DFT results

Cu2ZnSnS4 [C2]
functional: GGA-PBEsol
volume: 19.4 Å³ per atom
expt.: Cu2ZnSnS4 (I-4): volume = 20.02 Å³/atom (293 K, diffraction)

WMoRuCo5 [No. 38]
functional: PET-OMat-S (machine-learned potential)
volume: 12.0 Å³ per atom

V4CrW [No. 10]
functional: N12
volume: 13.1 Å³ per atom

InGaNAs [No. 8]
functional: r²SCAN
volume: 18.9 Å³ per atom

SrGe2O5 [No. 2]
functional: MACE-MPA-0 (machine-learned potential)
volume: 12.5 Å³ per atom

Zn8Se4Te3S [No. 160]
functional: SevenNet-0+D3(BJ) (machine-learned potential)
volume: 24.3 Å³ per atom

ZrSn3O8 [Immm]
functional: HSE
volume: 12.3 Å³ per atom

WTi2S6 [P-31m]
functional: LDA
remark: doubtful
volume: 17.6 Å³ per atom